- Ag<sub>2</sub>CuPSe<sub>4</sub> [I-4]: SCAN0 calculated bandgap energy 2.37 eV
- Cd<sub>2</sub>Mg<sub>3</sub>ZnS<sub>6</sub> [P1]: HSE06 lowest zone-center optical phonon frequency (negative if imaginary) 57.81 cm-1
- gamma-magnesium orthogermanate: r2SCAN (remark: without LO-TO splitting) highest phonon wavenumber at q = 0 (without LO–TO splitting) 771 cm-1; vs lab value: highest zone-centre phonon 777 cm⁻¹ (powder, Raman)
- LaZn<sub>3</sub> [Pmmn]: HSE06 lowest zone-center optical phonon frequency (negative if imaginary) 73.44 cm-1
- LiSr<sub>4</sub>B<sub>3</sub>N<sub>6</sub> [Im-3m], cell parameters taken from LiCa<sub>4</sub>B<sub>3</sub>N<sub>6</sub>: BEEF-vdW calculated bandgap energy 2.63 eV
- LaZrAs<sub>2</sub> [R-3m]: r2SCAN (ρλ)_ab 17.06 10⁻¹⁶ Ω m², ρ<sub>0λ</sub> along c 18.77 10⁻¹⁶ Ω m²
- AuAg3 [I4/mmm], -2% biaxial strain in the (001) plane: HSE06 (remark: without LO-TO splitting) highest phonon wavenumber at q = 0 (without LO–TO splitting) 154 cm-1
- Li<sub>2</sub>AgBiBr<sub>6</sub> [R3], (0001)-plane biaxial strain: +1%: PBEsol low-frequency dielectric constant 14.4
- NbPtZn [P-6m2]: PBEsol ρ × λ (directional average) 11.40 10⁻¹⁶ Ω m², (ρλ)_ab 17.61 10⁻¹⁶ Ω m², ρ<sub>0λ</sub> along c 6.688 10⁻¹⁶ Ω m², Poisson's ratio from the Hill-averaged bulk and shear moduli 0.301, polycrystalline longitudinal sound velocity 5.160 km/s, isotropic aggregate V<sub>S</sub> 2.753 km/s
- InWN3 [P21/m]: MS0 mean atomic volume 15.4 A^3/atom
- Al<sub>8</sub>P<sub>3</sub>As<sub>4</sub>Sb [Pm]: SCAN+rVV10 mean atomic volume 22.5 A^3/atom
- YAsV<sub>2</sub>O<sub>8</sub> [I-4m2]: r2SCAN mean atomic volume 12.7 A^3/atom
- Fe<sub>5</sub>Co [P-62m]: HSE06 electronic density of states near the Fermi level (within about 0.4 eV) 0.813 states/eV per atom, ω<sub>max</sub>(Γ) of the simulation cell 326.8 cm-1
- Hf<sub>3</sub>SSe<sub>4</sub>Te [P3m1], +0.5% strain applied along the [11-20] axis: rVV10 electronic density of states near the Fermi level (within about 0.2 eV) 0.203 states/eV per atom, strain-induced change in total energy 0.163 meV per atom, uniaxial stress (tension positive) 0.479 GPa
- Zr<sub>2</sub>Fe<sub>2</sub>Al [Immm], +1.5% strain applied along the [100] axis: r2SCAN electronic density of states near the Fermi level (within about 0.2 eV) 0.638 states/eV per atom, strain-induced change in total energy 1.429 meV per atom, uniaxial stress (tension positive) 2.035 GPa
- KAgSnCl<sub>6</sub> [P312]: HSE06 E<sub>form</sub> -1.21 eV per atom
- Sr2MgSbAs [Cmc21]: r2SCAN low-frequency dielectric constant 14.1
- SrPt<sub>2</sub>Al<sub>9</sub> [P6/mmm]: MACE-MPA-0 (machine-learned potential) (remark: without LO-TO splitting) highest phonon wavenumber at q = 0 (without LO–TO splitting) 478 cm-1
- SrCaBi4O8 [Cm]: r2SCAN+D3(BJ) lowest zone-center optical phonon frequency (negative if imaginary) 33.62 cm-1
- In<sub>2</sub>Ga<sub>2</sub>Al<sub>3</sub>N<sub>7</sub> [R3m]: PBE0-1/3+SOC calculated bandgap energy 3.03 eV
- InGaAl4Te6 [Cm]: r2SCAN+D4 mean atomic volume 32.6 A^3/atom
- Ag<sub>4</sub>AuSn [C2]: WC electronic density of states near the Fermi level (within about 0.4 eV) 0.266 states/eV per atom
- MgLi<sub>2</sub>SnSe<sub>4</sub> [I-4]: PBEsol average ε<sub>∞</sub> 5.541, n<sub>avg</sub> (long-wavelength limit, mean over directions) 2.354
- V<sub>3</sub>ReW<sub>2</sub>P<sub>6</sub> [P-31m]: PBEsol electronic density of states near the Fermi level (within about 0.4 eV) 0.434 states/eV per atom, arithmetic mean of the Voigt and Reuss shear moduli 154.6 GPa, isotropic Young's modulus in the Voigt–Reuss–Hill (VRH) scheme 377.8 GPa, ω<sub>max</sub>(Γ) of the simulation cell 454.6 cm-1, enthalpy of mixing ΔH<sub>mix</sub> from the P-3m1 end members VWP<sub>2</sub> and VReP<sub>2</sub> -8.156 meV per atom, Poisson's ratio from the Hill-averaged bulk and shear moduli 0.222
- Zr<sub>4</sub>TiZn [P4/mmm]: rMS-RPBEl calculated bandgap energy 0.00 eV
- InAl<sub>4</sub>As<sub>4</sub>P [R3m]: PBEsol bulk modulus 71 GPa
- PtAlSi [F-43m]: HSE06 C<sub>44</sub> 57.43 GPa, Poisson's ratio from the Hill-averaged bulk and shear moduli 0.382, polycrystalline longitudinal sound velocity 5.092 km/s, isotropic aggregate V<sub>S</sub> 2.224 km/s, Debye temperature Θ<sub>D</sub> from the average sound velocity 295.5 K
- rock-salt InAs [Fm-3m], -3% uniaxial strain along [110]: r2SCAN+D3(BJ) (remark: doubtful) strain-induced change in total energy 6.382 meV per atom
- In4Al2As3P3 [P3m1]: PBEsol (remark: doubtful) low-frequency dielectric constant 13.4
- V<sub>2</sub>W [P-3m1]: PBEsol electronic density of states near the Fermi level (within about 0.2 eV) 1.214 states/eV per atom, avg. Fermi velocity v<sub>F</sub> 3.420 10⁵ m/s, arithmetic mean of the Voigt and Reuss shear moduli 62.86 GPa, isotropic Young's modulus in the Voigt–Reuss–Hill (VRH) scheme 173.3 GPa, C<sub>11</sub> 310.2 GPa, C<sub>12</sub> 198.4 GPa
- GeSb (germanium antimonide) [Fm-3m]: PBEsol (remark: doubtful) avg. Fermi velocity v<sub>F</sub> 14.54 10⁵ m/s
- TlAlPAs [R3m]: PBEsol (remark: without LO-TO splitting) highest phonon wavenumber at q = 0 (without LO–TO splitting) 423 cm-1